Crystal & Symmetry & System & Functional & Result & expt. \\
\hline
In$_{3}$Ga$_{4}$P$_{6}$As & Cm & -2.25% biaxial strain in the (100) plane & r2SCAN & hole effective mass (harmonic mean over directions) 0.208 m_e; strain energy E$_{s}$ 11.82 meV per atom; avg. in-plane stress (+ = tension) -3.713 GPa & - \\
InBiS & C2/m & - & r2SCAN+D3(BJ) & atomic volume 30 Å³ per atom & - \\
Ni$_{2}$In & Pnma & +1% uniaxial strain along [001] & PBEsol & atomic volume 13 Å³ per atom & unstrained Ni2In (P63/mmc): volume 13.56 Å³/atom (diffraction) \\
NbMoW$_{4}$CN$_{5}$ & Pm & - & rev-vdW-DF2 & density of states within about 0.4 eV of the Fermi energy 0.434 states/eV per atom & - \\